CsZnBP2O8 (P-1): calculated and measured properties

Density: calculated: r2SCAN 3.54 g/cm³; LDA 3.738 g/cm³ | expt.: 3.545 g/cm³ (triclinic, calculated from X-ray cell)
Volume: calculated: LDA 13.64 Å³/atom; MACE-MPA-0 (machine-learned potential) 15.33 Å³/atom; r2SCAN 14.41 Å³/atom | expt.: 14.38 Å³/atom (diffraction)